Computed values

With GGA-PBEsol, we obtain for Sr2SnO2S2 (C2/m) an E_f of -1.99 eV/atom.
Calculations on Ba2SiSSe3 (P21/m) with r²SCAN yield an E_f of -1.75 eV/atom.
With r²SCAN, we obtain for Sr2Pt2GaAl (Ibam) an E_f of -0.91 eV/atom.
With r²SCAN+SOC, we obtain for TiNb2Si6 (C222) an E_f of -0.54 eV/atom.
With PET-OMat-S (machine-learned potential), we obtain for Nb3MoWAl (Cm) an E_f of -0.04 eV/atom.
Calculations on a sheet of CaMgSbI (R-3m) (1 layer) with rVV10 yield an E_f of -1.15 eV/atom.
Calculations on Cs4Ca2Cl4IBr3 (Amm2) with HSE yield an E_f of -2.22 eV/atom.
With r²SCAN+D3(BJ), we obtain for La2TiZnBiAsO2 (I212121) (remark: doubtful: it includes the strain energy of another functional's geometry) an E_f of -1.98 eV/atom.
With r²SCAN, we obtain for MgLa2Co2 (P4/mbm) an E_f of 0.12 eV/atom.
Calculations on Cd4Hg4TeS7 (P1) with HSE yield an E_f of -0.46 eV/atom.
Calculations on Ta2Nb (I4/mmm) with GGA-PBEsol yield an E_f of 0.00 eV/atom.
With GGA-PBEsol, we obtain for RuRh2Co2Al5 (P2/m) an E_f of -0.83 eV/atom.
Calculations on KSrSb (P63/mmc) with HSE (remark: doubtful: it includes the strain energy of another functional's geometry) yield an E_f of -0.89 eV/atom.
Calculations on CdZn4Se4Te (Imm2) with r²SCAN yield an E_f of -0.75 eV/atom.
Calculations on Sc5AsTe5 (C2/m) with HSE (remark: doubtful: it includes the strain energy of another functional's geometry) yield an E_f of -1.44 eV/atom.
Calculations on Ti3Nb2C2N3 (I4/mmm) with r²SCAN yield an E_f of -1.31 eV/atom.
In the lab, Pd2In (Pnma) shows a formation enthalpy of -181.2 kJ/mol (powder, 320 K, liquid-tin solution calorimetry). Calculations on Pd2In (C2/m) with BEEF-vdW (remark: doubtful: it includes the strain energy of another functional's geometry) yield an E_f of -0.48 eV/atom.
Calculations on Ba2CaAl2P4 (C2/m) with r²SCAN yield an E_f of -1.17 eV/atom.
Calculations on Sr4Au4BiSb (P4/m) with r²SCAN yield an E_f of -0.83 eV/atom.
With SCAN, we obtain for RbLiSnCl6 (P312) (remark: doubtful: it includes the strain energy of another functional's geometry) an E_f of -1.62 eV/atom.
With r²SCAN, we obtain for Zr3Rh2PdIn3 (P-62m) an E_f of -0.74 eV/atom.
With rVV10, we obtain for MgSn3O4 (C2/m) an E_f of -1.68 eV/atom.
Calculations on Ba2Sr8Mg (C2/m) with GAM (remark: doubtful: it includes the strain energy of another functional's geometry) yield an E_f of 0.05 eV/atom.
Calculations on BaMgAg (I4/mmm) with HSE (remark: doubtful: it includes the strain energy of another functional's geometry) yield an E_f of -0.18 eV/atom.